ZrO2 (zirconia) [No. 137] by HSE06@PBE -> calculated lowest direct band-gap energy E_dir 6.207 eV [measured: ZrO2 (tetragonal, P42/nmc): smallest direct gap = 5.87 eV (film, nanostructure, 5 nm layers in Al2O3 nanolaminate, Al2O3 absorption subtracted, optical transmission and reflection)]
InAl3N2P2 [Pm] by PBE -> θD from elastic constants 517.6 K
ordered W0.5Mo0.5STe [No. 187], shear strain of +2.25% between the [11-20] and [0001] directions by MACE-MPA-0+D3(BJ) (machine-learned potential) -> total energy per atom referenced to zero strain 0.426 meV/atom, shear stress τ 0.277 GPa
ZrV2N3 [No. 139] by r2SCAN+D3(BJ)+SOC -> calculated energy gap 0.0 eV
AuCuIn [No. 216] by PET-OMAD-S (machine-learned potential) (remark: without LO-TO splitting) -> highest Γ-point phonon frequency 155 1/cm
Li2WO4 (lithium tungstate) [No. 227], -2.4% equibiaxial strain in (001) by PBEsol -> static dielectric constant 11 [measured: unstrained Li2WO4 (R-3): static permittivity = 5.5 (ceramic, microwave frequency, sintered at 640 C)]
ordered InP0.375As0.625 [No. 3] by LAK -> directionally averaged hole effective mass (harmonic mean) 0.145 mₑ
TaNbO5 [Pmm2], -3% uniaxial strain along [001], other dimensions held by PBE -> CBM effective mass 0.53 mₑ
defect chalcopyrite zinc indium selenide, +2% equibiaxial strain in (001) by PBE+D4 -> atomic volume 27 Å3/atom [measured: unstrained ZnIn2Se4 (I-4): volume = 26.60 Å³/atom (diffraction)]
GeSc2Se2Te2 [No. 44] by PBE0 -> calculated energy gap 1.6 eV
InAlO3 [No. 12], +4.5% [001] uniaxial strain by HSE06@PBE -> calculated lowest direct band-gap energy E_dir 4.170 eV
paraelectric LiNbO3 [R-3c], -0.5% biaxial strain in the (11-20) plane by PBEsol -> ε⊥ (normal to the (11-20) plane) 0.307 %